DFT results

Within PBEsol, RhAl2 (P4/mmm) is found to have a density of states N(E) averaged over approximately EF ± 0.2 eV of 0.419 states/eV per atom and a mean magnitude of the group velocity on the Fermi surface of 7.278 10⁵ m/s. Within r2SCAN, Be3AlPBi2 (P-6m2) (at 8 GPa) is found to have a density of states N(E) averaged over approximately EF ± 0.2 eV of 0.207 states/eV per atom. β-NiAl (on the lattice of AlCu) was studied in r2SCAN, where its density of states N(E) averaged over approximately EF ± 0.2 eV equals 0.441 states/eV per atom, its mean magnitude of the group velocity on the Fermi surface equals 7.134 10⁵ m/s and its largest single-site spin moment (m_max) equals 0.000 μB. Within PBEsol, hexagonal close-packed osmium is found to have a density of states N(E) averaged over approximately EF ± 0.2 eV of 0.586 states/eV per atom, a mean magnitude of the group velocity on the Fermi surface of 7.985 10⁵ m/s and a melting point of 3286 K. Experiment gives Os (P63/mmc) a melting point of 3045 °C (approximate). Ir₂GeSi (#4) (-0.75% biaxial strain in the (001) plane) was studied in PBE (remark: doubtful), where its density of states N(E) averaged over approximately EF ± 0.2 eV equals 0.119 states/eV per atom. Within WC, CoPtGe₂ (#26) is found to have a density of states N(E) averaged over approximately EF ± 0.2 eV of 0.273 states/eV per atom. Within LDA, WReTe4 (P-6m2) (at 4 GPa) is found to have a density of states N(E) averaged over approximately EF ± 0.2 eV of 0.627 states/eV per atom. TiHfSi₂ (#31) was studied in r2SCAN, where its density of states N(E) averaged over approximately EF ± 0.2 eV equals 0.237 states/eV per atom. Within r2SCAN, AlGaMn₄P₄ (#12) is found to have a density of states N(E) averaged over approximately EF ± 0.2 eV of 0.594 states/eV per atom, a spin polarisation near the Fermi level of -2.95 % and a largest single-site spin moment (m_max) of 2.015 μB. platinum (Pt) was studied in r2SCAN, where its density of states N(E) averaged over approximately EF ± 0.2 eV equals 1.749 states/eV per atom, its mean magnitude of the group velocity on the Fermi surface equals 4.361 10⁵ m/s, its arithmetic mean of the Voigt and Reuss shear moduli equals 51.74 GPa, its modulus of elasticity (Hill average) equals 146.0 GPa, its second-order elastic constant C11 equals 331.5 GPa and its second-order elastic constant C12 equals 243.6 GPa. Measurements on it find a shear modulus of 61 GPa (fcc, commercial purity), a Young's modulus of 171 GPa (fcc, 293 K, static), a C11 of 347 GPa (cubic, single crystal, 298 K) and a C12 of 245.8 GPa (single crystal, 300 K, inelastic X-ray scattering). Within PBE, HfTi₂CN₂ (#156) is found to have a density of states N(E) averaged over approximately EF ± 0.2 eV of 0.354 states/eV per atom. Within PBE, Nb₂LaKO₆ (#123) (+0.5% biaxial strain in the (100) plane) is found to have a density of states N(E) averaged over approximately EF ± 0.2 eV of 0.297 states/eV per atom, an E_strain of 0.691 meV/atom and a mean in-plane normal stress in the tension-positive convention of 1.855 GPa. PrAu2Cd (Fm-3m) was studied in PBEsol (remark: not the ground state), where its density of states N(E) averaged over approximately EF ± 0.2 eV equals 2.668 states/eV per atom, its mean magnitude of the group velocity on the Fermi surface equals 1.416 10⁵ m/s, its spin polarisation near the Fermi level equals 75.27 % and its largest single-site spin moment (m_max) equals 1.966 μB. Within r2SCAN, Ba2ZrFeO6 (Fm-3m) is found to have a density of states N(E) averaged over approximately EF ± 0.2 eV of 0.158 states/eV per atom, a spin polarisation near the Fermi level of 100 % and a largest single-site spin moment (m_max) of 3.476 μB. Within r2SCAN, ReWV₂Zr₂ (#12) is found to have a density of states N(E) averaged over approximately EF ± 0.2 eV of 0.768 states/eV per atom. Within LAK, RuNb₃CN₂ (#107) is found to have a density of states N(E) averaged over approximately EF ± 0.2 eV of 0.521 states/eV per atom. Ti₃Sb (#223) was studied in r2SCAN, where its density of states N(E) averaged over approximately EF ± 0.2 eV equals 1.600 states/eV per atom. Within r2SCAN+rVV10, YAlAs2 (P4/mmm) (remark: doubtful) is found to have a density of states N(E) averaged over approximately EF ± 0.2 eV of 0.217 states/eV per atom. An atomically thin sheet of germanium ditelluride (GeTe₂) was studied in PBEsol (remark: doubtful), where its density of states N(E) averaged over approximately EF ± 0.2 eV equals 0.402 states/eV per atom. InAg (#123) was studied in PBEsol+D3(BJ), where its density of states N(E) averaged over approximately EF ± 0.2 eV equals 0.332 states/eV per atom and its mean magnitude of the group velocity on the Fermi surface equals 12.44 10⁵ m/s. WTa₂Si₆ (#21) was studied in PBE, where its density of states N(E) averaged over approximately EF ± 0.2 eV equals 0.293 states/eV per atom. PbSi₂C₂Sn (#156) (on the lattice of TiSi2C2Sn) was studied in PBE, where its density of states N(E) averaged over approximately EF ± 0.2 eV equals 0.268 states/eV per atom. Within LDA, MoHfN₂ (#187) (-1% uniaxial strain along [1-100]) is found to have a density of states N(E) averaged over approximately EF ± 0.2 eV of 0.279 states/eV per atom and a mean magnitude of the group velocity on the Fermi surface of 2.471 10⁵ m/s. B20 MnSi (P213) (-0.8% uniaxial strain along [111]) was studied in r2SCAN (remark: doubtful: the run may have ended in a false, metastable or unconverged electronic or spin state), where its density of states N(E) averaged over approximately EF ± 0.2 eV equals 0.562 states/eV per atom, its spin polarisation near the Fermi level equals 8.64 % and its largest single-site spin moment (m_max) equals 2.038 μB. Experimentally, unstrained MnSi (B20, P213) has an ordered moment of 0.4 μB (for Mn, approximate, low-temperature helical phase). Sc6FeSb2 (P-62m) (-1% biaxial strain in the (0001) plane) was studied in PBEsol, where its density of states N(E) averaged over approximately EF ± 0.2 eV equals 0.947 states/eV per atom, its E_strain equals 2.005 meV/atom and its mean in-plane normal stress in the tension-positive convention equals -1.537 GPa. Within LDA, SnCuLi₂ (#216) (on the lattice of Li2AuSn) is found to have a density of states N(E) averaged over approximately EF ± 0.2 eV of 0.282 states/eV per atom and a mean magnitude of the group velocity on the Fermi surface of 9.409 10⁵ m/s. cubic CaVO3 (Pm-3m) was studied in PBE, where its density of states N(E) averaged over approximately EF ± 0.2 eV equals 0.325 states/eV per atom, its largest single-site spin moment (m_max) equals 0.000 μB and its spin polarisation near the Fermi level equals 15.53 %. Within PBE, Al₅Cu₄Ag (#12) (+3.6% uniaxial strain along [010]) is found to have a density of states N(E) averaged over approximately EF ± 0.2 eV of 0.231 states/eV per atom, an E_strain of 7.975 meV/atom and an applied uniaxial stress (σ > 0 for tension) of 4.945 GPa. Within LDA, Co₆MoW (#187) is found to have a density of states N(E) averaged over approximately EF ± 0.2 eV of 0.927 states/eV per atom, a spin polarisation near the Fermi level of -1.63 % and a largest single-site spin moment (m_max) of 0.248 μB. Ru₃Mo₂ (#166) (+2% biaxial strain in the (10-10) plane, other dimensions held) was studied in PBE, where its density of states N(E) averaged over approximately EF ± 0.2 eV equals 1.292 states/eV per atom and its mean in-plane normal stress in the tension-positive convention equals 11.56 GPa. Within r2SCAN, 1T-titanium(IV) selenide is found to have a density of states N(E) averaged over approximately EF ± 0.2 eV of 0.201 states/eV per atom and a mean magnitude of the group velocity on the Fermi surface of 3.220 10⁵ m/s. CuRuLa₂Sb₄ (#115) (+0.5% biaxial strain in the (100) plane) was studied in PBE, where its density of states N(E) averaged over approximately EF ± 0.2 eV equals 0.741 states/eV per atom, its spin polarisation near the Fermi level equals 1.40 %, its largest single-site spin moment (m_max) equals 0.221 μB, its E_strain equals 0.370 meV/atom and its mean in-plane normal stress in the tension-positive convention equals 0.467 GPa.